First-principles data

formula & space group & case & expt. & theory & remark & result \\
\hline
In2GaAlP4 & Pm & -3% uniaxial strain along [010], other dimensions held & - & PET-OMAD-S (machine-learned potential) & - & E(ε) − E(0) 8.097 meV per atom; applied uniaxial stress (σ > 0 for tension) -3.878 GPa \\
CsPbIrH6 & P3m1, No. 156 & same cell size and shape as RbPbIrH6 & - & HSE06 & - & computed band gap Eg 3.03 eV \\
Cd2Ag3 & Immm & -3% uniaxial strain along [001] & - & AM05 & - & average DOS within approximately ±0.2 eV of the Fermi level 0.276 states/eV per atom; E(ε) − E(0) 4.533 meV per atom; applied uniaxial stress (σ > 0 for tension) -2.767 GPa \\
CeScSi & I4/mmm, No. 139 & - & volume 24.26 Å³/atom (diffraction) & r²SCAN & doubtful: the cell isn't fully relaxed & volume per atom 24.7 A^3/atom \\
CoMo3 & Immm, No. 71 & ε_[001] = +1%, uniaxial & - & r²SCAN & - & average DOS within approximately ±0.2 eV of the Fermi level 0.740 states/eV per atom; mean carrier speed at the Fermi energy 4.577 10⁵ m/s; spin polarization near the Fermi level 6.35 %; maximum atom-resolved spin moment 1.870 μ_B \\
HfTaCoNi & Amm2 & - & - & PBEsol & without LO-TO splitting & highest optical phonon frequency at Γ 251 cm-1 \\
Sn4GeS4Se6 & P3m1, No. 156 & - & - & PET-OMAD-S+D3(BJ) (machine-learned potential) & doubtful: it relaxed to a cell whose proportions differ from the given one's by over 8% & G_VRH 21.32 GPa; Young's modulus (Voigt–Reuss–Hill average) 55.06 GPa; C11 113.9 GPa; C12 40.95 GPa; C13 30.26 GPa; C33 36.68 GPa \\
Cs2Sb2STe3 & P1, No. 1 & - & - & r2SCAN+D4 & doubtful: it includes the strain energy of another functional's geometry & formation energy from the elements -0.67 eV/atom \\
Nb2Ru & P-3m1 & at 4 GPa & - & r²SCAN & - & a 4.502 angstrom; unit-cell edge length c 5.499 angstrom; ρ 9.872 g/cm3; average nearest-neighbour interatomic distance 2.733 angstrom; minimum distance from Nb to its nearest neighbors 2.725 angstrom; longest Nb bond length in the first coordination shell 2.773 angstrom \\
SrPtAuZn & R3m & - & - & BEEF-vdW & - & average DOS within approximately ±0.2 eV of the Fermi level 0.300 states/eV per atom; mean carrier speed at the Fermi energy 6.855 10⁵ m/s \\
Tl2O2ClI & Pmm2 & +2.4% biaxial strain in the (001) plane & - & r2SCAN+D3(BJ) & - & volume per atom 24.1 A^3/atom \\
BaSrS2O8 & P-3m1, No. 164 & - & - & PBEsol & - & C44 27.87 GPa; Poisson's ratio (Voigt–Reuss–Hill average) 0.330; longitudinal wave speed cL in a polycrystal 4.779 km s⁻¹; transverse elastic wave velocity in the polycrystal 2.409 km s⁻¹; Debye temperature (elastic) 314.4 K \\
Ta3Mo3Al2C4 & P-3m1, No. 164 & - & - & LDA & - & average DOS within approximately ±0.4 eV of the Fermi level 0.474 states/eV per atom \\
Fr2WOCl5 & I4mm, No. 107 & 2 GPa & - & PBEsol & - & average DOS within approximately ±0.2 eV of the Fermi level 0.408 states/eV per atom \\
MgRbCl3 & Pm-3m, No. 221 & - & - & PBEsol & - & computed Eg (direct) 4.676 eV \\
YMn2Pb2 & I4/mmm & - & - & HSE06 & not the ground state & computed band gap Eg 0.00 eV \\